Formula, Symmetry, Theory, Result, measured
kagome iron germanide, -, r2SCAN, DOS within ~0.4 eV of E_F 0.547 states/eV per atom; spin polarization near the Fermi level -6.36 %; maximum site-projected spin moment 2.303 μB, "ordered moment 1.6 μB (single crystal, for Fe, 4.2 K, single-crystal neutron diffraction)"
L12 NbCo3, Pm-3m, PBE, DOS within ~0.4 eV of E_F 1.008 states/eV per atom, -